Calculated properties

hybrid DFT (HSE06) predicts that V3Fe [Pm-3n, No. 223] ((001) in-plane biaxial strain of -0.75%) has an electronic DOS in a window of about ±0.2 eV centered on the Fermi energy of 0.546 states/eV per atom, an E(ε) − E(0) of 2.318 meV per atom and a mean in-plane stress (negative in compression) of -4.080 GPa.
DFT (r2SCAN) gives LaScNi2Al4 [Amm2, No. 38] a mass per unit volume of 4.783 g/cm3, a mean NN distance of 2.513 Å, a unit cell dimension a of 6.943 Å, a b of 4.074 Å, a unit-cell parameter c of 10.04 Å and an average distance from the La site to its 13 nearest neighbors of 3.165 Å.
DFT (r2SCAN) gives Ba4CaSe5 [I4/mmm, No. 139] (constrained to the Ba4CaTe5 lattice) a calculated band-gap energy of 2.51 eV.
vdW-DF3-opt2 predicts that La2GaSbTe6 [Cm, No. 8] (remark: doubtful: this method may have relaxed the cell to another structure than the given one) has an average volume per atom of 35.7 Å³/atom.
hybrid DFT (HSE06) gives KLi2AsS4 [I-42m, No. 121] a calculated band-gap energy of 3.04 eV.
DFT (PBEsol) predicts that Cd2ZnSSe2 [Imm2, No. 44] (remark: doubtful) has a static dielectric constant of 10.9.
DFT (PBEsol) predicts that KLi2Sb [R3m, No. 160] has an incompressibility of 18 GPa.
TASK predicts that CoCu5 [P4/mmm, No. 123] (under uniaxial strain of +2.25% in the [001] direction) has a net magnetic moment μ of 0.32 μB per atom.
hybrid DFT (HSE06) gives MoWO6 [Cmm2] an average volume per atom of 13.9 Å³/atom.
PET-MAD-S 1.6 (machine-learned potential) gives IrRhIn2 [Fm-3m, No. 225] an incompressibility of 156 GPa.
DD-r2SCANH gives NaLuTe2 [R-3m, No. 166] a calculated band-gap energy of 2.26 eV.
Experimentally, unstrained Bi2O3 (P-421c) has a volume of 16.88 Å³/atom (diffraction). CHGNet 0.3.0 (machine-learned potential) gives HP-Bi2O3 ((10-10) in-plane biaxial strain of -0.8%) an average volume per atom of 16.7 Å³/atom.
DFT (PBEsol) gives In3Ga5N8 [P3m1, No. 156] a lowest zone-center optical phonon frequency (negative if imaginary) of 42.21 1/cm, a direction-averaged lattice contribution to the thermal conductivity at room temperature of 56.88 W/m-K, a lattice thermal conductivity κ⊥ (normal to c) at room temperature of 70.62 W/m-K, a c-axis κ_lat at room temperature of 29.41 W/m-K and an average lattice thermal conductivity of the isotopically pure crystal at room temperature of 61.07 W/m-K.
DFT (PBEsol) gives BaB2SnO6 [R-3, No. 148] ((0001) in-plane biaxial strain of -1%) an average volume per atom of 12.8 Å³/atom.
DFT (PBEsol) predicts that Ga4N2PSb [Cm, No. 8] has an incompressibility of 41 GPa.
MACE-MPA-0 (machine-learned potential) predicts that Hf2V3Pt [R-3m, No. 166] has a formation energy from the elements of -0.37 eV atom⁻¹.